| compound | space group | system | theory | V/N [A^3/atom] | experiment |
|---|---|---|---|---|---|
| monoclinic Ba2BiVO6 | #6 | - | MACE-MPA-0 (machine-learned potential) | 20 | - |
| trigonal ZnMnSeS | #156 | - | MACE-MPA-0 (machine-learned potential) | 23 | - |
| rhombohedral InBAs2 | #160 | - | PET-OMat-S (machine-learned potential) | 21 | - |
| InAlN2 | R3m | - | DFT (LDA) | 13 | - |
| tetragonal Ba3O2Se | #139 | - | vdW-DF-cx | 27 | - |
| tetragonal ordered Hf0.4Zr0.6O2 | #139 | under biaxial strain of +3.6% in the (001) plane | MACE-MPA-0 (machine-learned potential) | 12 | - |
| InLiO | P4/mmm | - | DFT-PBEsol | 13 | - |
| Li14MnFeO9 | P1 | - | PBE+U | 10 | - |
| tetragonal CaMnSO2 | #123 | pressure: 4 GPa | DFT (LDA) | 12 | - |
| rutile MgF2 | #136 | -4.5% [100] uniaxial strain | PBE+D3 | 11 | unstrained MgF2 (P42/mnm): volume = 10.73 Å³/atom (diffraction) |
| fcc Cu | - | - | rev-vdW-DF2 | 12 | volume = 11.50 Å³/atom (diffraction) |
| scheelite-type SmAsO4 | - | -3.6% [100] uniaxial strain | MACE-MPA-0 (machine-learned potential) | 13 | - |
| hexagonal TmSb | #194 | - | DFT-PBE | 31 | TmSb (Fm-3m): volume = 28.14 Å³/atom (diffraction) |
| trigonal ZrSiO4 | #164 | - | DFT-r2SCAN | 22 | ZrSiO4 (I41/amd): volume = 10.90 Å³/atom (diffraction) |
| high-temperature clinoenstatite (MgSiO3) | - | - | rigid-ion Morse (force field) | 11 | MgSiO3 (Pbca): volume = 10.41 Å³/atom (diffraction) |
| rhombohedral TaMoC2 | #166 | - | MACE-MPA-0 (machine-learned potential) | 11 | - |